First-principles data

tetragonal MnCo2Pd (P4mm, No. 99) by PET-OMat-S (machine-learned potential) → volume 13 Å³ per atom
orthorhombic ordered GaP0.75As0.25 (Amm2, No. 38) by PBE → hole mass (harmonic mean over directions) 0.212 m_e
tetragonal WCo3PtNi3 (P-4m2, No. 115) by MACE-MPA-0 (machine-learned potential) → elastic constant C44 139.9 GPa, Poisson's ratio (Hill average) 0.281, longitudinal speed of sound in a polycrystal 5.381 km/s, transverse speed of sound in a polycrystal 2.970 km/s, elastic Debye temperature 430.4 K
tetragonal Pb2HfSnO6 (P4mm, No. 99), P4mm order with 67% unlike pairs by PBEsol → energy relative to the I4mm order 6.525 meV/atom
cubic iron (Fe) (Fm-3m, No. 225) by PET-OMat-S (machine-learned potential) → shear modulus (Hill average) 99.83 GPa, Young's modulus (Hill average) 229.0 GPa, elastic constant C11 168.1 GPa, elastic constant C12 78.24 GPa, elastic constant C44 169.0 GPa, Poisson's ratio (Hill average) 0.147 [measured: Fe (Im-3m): shear modulus = 81 GPa (industrial pure iron), Young's modulus = 211.4 GPa (293 K, soft); Fe (α, Im-3m): Poisson's ratio = 0.28 (293 K)]
rhombohedral Cd2Zn3SeTe4 (R3m, No. 160), at 2 GPa by PET-MAD-S 1.6+D3(BJ) (machine-learned potential) → volume 28 Å³ per atom
Li3PO4 (Pnma) by PBE+D3(BJ) (remark: doubtful: it includes the strain energy of another functional's geometry) → formation energy -2.5 eV per atom [measured: Li3PO4 (Pmn21): formation enthalpy = -2096 kJ/mol (powder, 298.15 K, evaluated thermochemical data)]
orthorhombic alumina (Al2O3) (Pnnm, No. 58) by PBE → volume 14 Å³ per atom [measured: Al2O3 (R-3c): volume = 8.50 Å³/atom (diffraction)]
hexagonal Mn3Sn (P63/mmc, No. 194) by PBEsol → formation energy 0.1 eV per atom
cubic Al3Te4 (Fd-3m, No. 227), on the lattice of In3Te4 by PBEsol → lowest optical phonon at the zone centre (negative if imaginary) 55.83 cm⁻¹
face-centered cubic hafnium by AM05 → elastic Debye temperature 220.5 K [measured: Hf (P63/mmc): Debye temperature = 254 K]
SnGeSe2 (Pmc21), +1% biaxial strain in the (001) plane by LDA → hole mass (harmonic mean over directions) 0.361 m_e, energy relative to the unstrained cell 1.360 meV/atom, mean in-plane stress, positive in tension 0.898 GPa